spinel CoNi2S4: theory against experiment

Band gap: calculated: LDA 0.00 eV; r2SCAN 0.00 eV; PBEsol 0.00 eV; PBE 0.00 eV | lab: 0 eV (spinel, metallic, no gap)
Lattice constant a: calculated: PBEsol 9.24 Å | lab: 9.424 Å (X-ray and neutron powder diffraction)